Computed values

With PBEsol, we obtain for the (11-20) Pb2CdSnSe4 surface (R3m) (thickness t = 4.2 Å) an ionisation energy of 4.95 eV.
Calculations on ErNiC2 (Amm2) with PBEsol yield a unit-cell edge length a of 3.510 angstrom, a lattice constant b of 4.478 angstrom, a lattice constant c of 5.943 angstrom, a crystallographic density Dx of 8.887 g/cc, a nearest-neighbor distance averaged over all atoms of 1.812 angstrom and a minimum interatomic distance of 1.363 angstrom. In the lab, it shows a = 3.516, b = 4.492, c = 6.014 Å (polycrystal, 295 K, powder XRD, on the paper's own axes).
With PBEsol, we obtain for a neutral molybdenum-on-titanium antisite defect in Ti2Mo6CN3 (C2) (36 atoms per supercell) a N(E) within ~0.4 eV of EF of 0.474 states/eV per atom.
With vdW-DF3-opt1, we obtain for the (100) CuBiS2 surface (Fdd2) (thickness t = 3.8 Å) an EA of 3.32 eV.
With r2SCAN, we obtain for the (100) Al6P5Sb surface (C2) (thickness t = 11.8 Å) an ionisation energy of 5.51 eV.
With r2SCAN+D3(BJ), we obtain for an arsenic substitutional on tin in kesterite copper zinc tin selenide (I-4) (1/5 substitution) a substitution energy E_sub of 1.60 eV.
Calculations on a neutral missing ruthenium atom in CaRuFeSi2 (I-4m2) (25 atoms per supercell) with HSE06 (remark: doubtful: the cells may be in different spin or electronic states, so their differences needn't come from the stated change) yield a N(E) within ~0.4 eV of EF of 0.328 states/eV per atom.
With PBEsol, we obtain for Mn substituting for Ti (site 2 of 2) in HfTi4NbN6 (P4/mmm) (1 in 16) a substitution energy E_sub of 3.42 eV.
With optB88-vdW, we obtain for the (010) CuPdBiSe3 surface (P2_12_12_1) (thickness t = 11.9 Å) an ionisation energy of 5.34 eV.
Calculations on a sheet of HfPt2S6 (R-3) (3 layers thick) with optB88-vdW yield an EA of 4.84 eV.
With HSE06, we obtain for Te substituting for S (next to 2 Cd and 2 Zn) in CdZnS2 (I-4m2) (1 in 16) a unit-cell edge length a of 8.072 angstrom, a lattice constant c of 11.39 angstrom, a mean distance between the dopant and its 4 nearest neighbours of 2.665 angstrom and a volume change per atom of 2.345 %.
With r2SCAN, we obtain for a platinum substitutional on nickel (site 1 of 4) in Mn3Fe3Co2Ni4 (P4mm) (with 25% platinum) (remark: doubtful) a total magnetization of the cell of 23.79 Bohr magnetons.
With r2SCAN, we obtain for the (001) KAlS2 surface (C2/c) (thickness t = 7.6 Å) an EA of 2.30 eV.
Calculations on fluorite calcium difluoride with r2SCAN yield an orientationally averaged effective hole mass (harmonic average) of 1.984 mₑ.
Calculations on AlTe (aluminium monotelluride) (Fm-3m) with PET-OMat-S (machine-learned potential) yield a polycrystalline longitudinal sound velocity of 4.214 km s⁻¹, a polycrystalline transverse sound velocity of 2.368 km s⁻¹ and an elastic Debye temperature θD of 267.8 K.
Calculations on HfTaAu (P4/nmm) with PBEsol (remark: without LO-TO splitting) yield a highest Γ-point phonon frequency of 172 cm⁻¹.